Within r2SCAN+D4, VBa₃Se₅ (space group I4/mcm) is found to have a calculated least direct gap of 0.11 eV and a calculated band gap with spin-orbit coupling of 0.10 eV.

ZrPtBa₃Se₂S₄ (space group P2₁/c) was studied in HSE06, where its calculated least direct gap equals 2.48 eV.

CuY₂TlO₄ (space group P3̄m1) was studied in HSEsol, where its calculated least direct gap equals 1.94 eV, its calculated band gap with spin-orbit coupling equals 1.66 eV, its density equals 6.76 g/cm³ and its energy above competing phases equals 61 meV/atom.

Within r2SCAN, HgAg₂GeSe₂S₂ (space group C2) is found to have a calculated least direct gap of 0.56 eV.

Within HSE06+D3, GaLiCs₂As₂ (space group P4̄m2) is found to have a calculated least direct gap of 0.76 eV, a calculated band gap with spin-orbit coupling of 0.62 eV, a density of 5.23 g/cm³ and an energy above competing phases of 41 meV/atom.

beryllium tungstate (space group F4̄3m) was studied in r2SCAN, where its calculated least direct gap equals 5.49 eV.

Within HSE06, Co₄Ca₇Na₅N₁₂ (space group Pm) is found to have a calculated least direct gap of 1.40 eV.

HfInCuS₃ (space group Cmcm) was studied in HSE06, where its calculated least direct gap equals 1.31 eV and its calculated band gap with spin-orbit coupling equals 1.31 eV.

Within HSE06+D3, NaLi3B4C4 (space group P-3m1) is found to have a calculated least direct gap of 2.02 eV, a density of 2.44 g/cm³ and an energy above competing phases of 3 meV/atom.

NbLi₃Se₄ (space group Pna2₁) was studied in HSE06, where its calculated least direct gap equals 2.74 eV and its calculated band gap with spin-orbit coupling equals 2.59 eV.

TaMgBiO₆ (space group P4̄2₁m) was studied in HSE06, where its calculated least direct gap equals 2.01 eV.

Within B3LYP, Li₇Ge₂B₃O₁₂ (space group I4̄) is found to have a calculated least direct gap of 6.80 eV, a calculated band gap with spin-orbit coupling of 6.53 eV and a density of 3.27 g/cm³.

CaZnIn(OH)S3 (space group P-3m1) was studied in HSEsol, where its calculated least direct gap equals 0.12 eV, its calculated band gap with spin-orbit coupling equals 0.09 eV, its density equals 3.78 g/cm³ and its energy above competing phases equals 146 meV/atom.

Experimentally, CuAlCl4 (P-42c) has an optical gap of 4.3 eV (powder, diffuse reflectance edge). α-copper(I) tetrachloroaluminate was studied in HSE06, where its calculated least direct gap equals 4.53 eV, its density equals 2.41 g/cm³ and its energy above competing phases equals -37 meV/atom.

Within HSE06, Al₂Ca₄Sb₂Se₃ (space group P3̄m1) is found to have a calculated least direct gap of 1.99 eV and a calculated band gap with spin-orbit coupling of 0.78 eV.

HgZrB₂O₆ (space group R3̄) was studied in HSE06, where its calculated least direct gap equals 4.84 eV and its calculated band gap with spin-orbit coupling equals 4.07 eV.

HgRh2Se4 (space group Fd-3m) was studied in HSE06, where its calculated least direct gap equals 1.17 eV and its calculated band gap with spin-orbit coupling equals 0.81 eV.

Sr3LaBiSe3 (space group I-43m) was studied in HSE06, where its calculated least direct gap equals 1.36 eV and its calculated band gap with spin-orbit coupling equals 0.97 eV.

Within HSE06, Cu2SiTe2Se (space group Cc) is found to have a calculated least direct gap of 0.76 eV and a calculated band gap with spin-orbit coupling of 0.64 eV.

Within HSE06, Cd₄Cs₅As₂Te₂I₃ (space group Pmmm) is found to have a calculated least direct gap of 1.87 eV and a calculated band gap with spin-orbit coupling of 1.72 eV.

AlCsTe₂ (space group I4/mcm) was studied in HSE06, where its calculated least direct gap equals 2.96 eV.

In₃Bi₂O₄F₇ (space group P2/c) was studied in HSE06, where its calculated least direct gap equals 3.74 eV.

Within HSE06, Mg₂PBr (space group R3̄m) is found to have a calculated least direct gap of 2.24 eV and a calculated band gap with spin-orbit coupling of 1.83 eV.

Within HSE06, olivine-type calcium thiosilicate is found to have a calculated least direct gap of 4.26 eV, a density of 2.25 g/cm³ and an energy above competing phases of -37 meV/atom.